compound	symmetry	system	method	remark	result	lab value
(11-20) ordered Mg<sub>0.5</sub>Cd<sub>0.5</sub>Se<sub>0.5</sub>Te<sub>0.5</sub> surface	No. 160	11.0 Å film	HISS+SOC	-	theoretical smallest direct gap 2.662 eV	-
cotunnite HfO2	Pnma	-	HISS+SOC	-	theoretical smallest direct gap 5.790 eV	HfO2 (monoclinic, P21/c): smallest direct gap = 5.61 eV (powder, 300 K, diffuse reflectance)
HfTe2	R-3m	sheet, 1 layer	HSE12	doubtful	theoretical smallest direct gap 1.377 eV	-
WMoS4	Cmm2	-	HSEsol	-	theoretical smallest direct gap 2.174 eV	Mo0.5W0.5S2 (alloy, P63/mmc): smallest direct gap = 1.86 eV (300 K, A exciton transition energy, exciton binding not added)
InAlTe<sub>3</sub>	No. 9	-	N12-SX	-	theoretical smallest direct gap 1.903 eV	-
ordered Hg<sub>0.5</sub>Zn<sub>0.5</sub>Se<sub>0.5</sub>Te<sub>0.5</sub>	No. 31	-	hybrid DFT (HSE06)	-	theoretical smallest direct gap 0.529 eV	-
HfTiS4	P21	-	DFT-PBEsol	-	theoretical smallest direct gap 0.558 eV	-
SnO	Pca21	sheet, 1 layer	HISS	-	theoretical smallest direct gap 4.082 eV; hole mass (harmonic mean over directions) 0.899 m_e	bulk SnO (P4/nmm): smallest direct gap = 2.5 eV